Simulation summary

Within DFT (PBE), Hf2ZrSnO8 (space group Pmm2, orthorhombic) (remark: doubtful) is found to have a directional harmonic mean hole mass ⟨1/mh*⟩⁻¹ of 1.481 m0.

Within SevenNet-l3i5 (machine-learned potential), Li4Ti2PbSiO10 (space group P-4m2, tetragonal) (remark: without LO-TO splitting) is found to have a highest optical phonon frequency at Γ of 855 cm⁻¹.

Within PET-OMat-S (machine-learned potential), Ti2CoCuSn2 (space group P3m1, trigonal) is found to have a lowest zone-center optical phonon frequency (negative if imaginary) of 93.70 cm⁻¹.

Within DFT-LDA, Zr5Nb3 (space group Pm, monoclinic) is found to have a Zr-site bond length averaged over the 12 nearest neighbours of 3.076 Å.

Within DFT (PBEsol), Bi2AlFeO6 (space group R3) (+3% uniaxial strain along [0001], other dimensions held) (remark: not the ground state) is found to have a largest local spin magnetic moment μ_spin of 3.947 Bohr magnetons, a strain energy per atom of 4.856 meV/atom and a longitudinal stress in uniaxial tension (+) or compression (−) of 4.756 GPa.

AuYTe2 (space group P3m1, trigonal) was studied in revPBE (remark: doubtful: the gap is so narrow that the bands may be inverted), where its directional harmonic mean hole mass ⟨1/mh*⟩⁻¹ equals 0.077 m0.

Within optB86b-vdW, GeCTe4 (space group Cc) (remark: doubtful: it includes the strain energy of another functional's geometry) is found to have a formation energy from the elements of 0.53 eV atom⁻¹.

Within PBE+D3(BJ), a sheet of Ge2SiP3 is found to have an E_vac − E_VBM of 5.70 eV.

Within DFT (PBE), ordered Sn0.5Ge0.5Se (space group R-3m, rhombohedral) ((0001) biaxial strain, ε = +1%) is found to have a strain energy per atom of 1.384 meV/atom and a half-trace of the in-plane stress tensor (compression negative) of 0.862 GPa.

Within r2SCAN meta-GGA, a sheet of HSnPO3 (+2.25% uniaxial strain in its plane, at right angles to a shortest lattice vector, other dimensions held) is found to have an EA of 1.77 eV.

Within SevenNet-0 (machine-learned potential), W2TeMoO12 (space group Pmmm, orthorhombic) (pressurized to 1.5 GPa) is found to have a volume of 14.1 Å3/atom.

GeHfO4 (space group Cmmm, orthorhombic) was studied in DFT (PBE) (remark: doubtful), where its static dielectric constant equals 22.0.

Within r2SCAN meta-GGA, ZrNbSi4 (space group C2/m, monoclinic) is found to have a Nb-site bond length averaged over the 10 nearest neighbours of 2.745 Å.

Within DFT (PBEsol), A15 vanadium-gallium (space group Pm-3n, cubic) (opposite spins on successive (111) layers) is found to have a magnetic moment of 0.00 μB/atom.

Within HSE06 hybrid DFT, GeSi2 (space group P-3m1) (-1.2% biaxial strain in the (0001) plane) is found to have a computed smallest direct gap of 1.898 eV.

Experimentally, unstrained NbSe2 (R3m) has a volume of 21.62 Å³/atom (diffraction). 3R-niobium diselenide ((0001) biaxial strain, ε = -3%) was studied in PBE+D3(BJ), where its volume equals 19.8 Å3/atom.

When unstrained Si3N4 (P63/m) is measured, the volume is 10.39 Å³/atom (150 K, diffraction). Within SevenNet-l3i5 (machine-learned potential), beta-silicon nitride ((0001) biaxial strain, ε = +2.4%) is found to have a volume of 11.0 Å3/atom.

Within AM05, YGaInN3 (space group Cm, monoclinic) is found to have a computed bandgap energy of 1.73 eV.

LiTaO3 (lithium tantalate) (space group R-3, rhombohedral) (R3 chemical order, 57% hetero-pairs) was studied in DFT (PBE), where its ΔE vs. R3c order equals 128.4 meV/atom.

Within GW (G0W0 from PBE), HfSnS2Se2 (space group P3m1) (at 4 GPa) is found to have a computed bandgap energy of 1.04 eV.

GaBPSb (space group P3m1, trigonal) ((10-10) biaxial strain, ε = +0.8%) was studied in DFT-LDA (remark: without LO-TO splitting), where its highest optical phonon frequency at Γ equals 665 cm⁻¹.

LaPd2Ge2 (space group I4/mmm) was studied in PET-MAD-S 1.6 (machine-learned potential), where its lowest zone-center optical phonon frequency (negative if imaginary) equals 66.59 cm⁻¹.

GeSc4Te7 (space group P-3m1) was studied in DFT-LDA, where its lowest zone-center optical phonon frequency (negative if imaginary) equals 17.14 cm⁻¹.

ordered Ba0.5Sr0.5ZrO3 (space group Amm2, orthorhombic) (+3.6% (001) biaxial strain, out-of-plane dimension fixed) was studied in DFT (PBEsol), where its ⟨dNN⟩ equals 2.234 Å, its distance from zirconium to the closest atom in its first coordination shell equals 2.086 Å and its distance from Zr to its farthest first-shell neighbor equals 2.178 Å.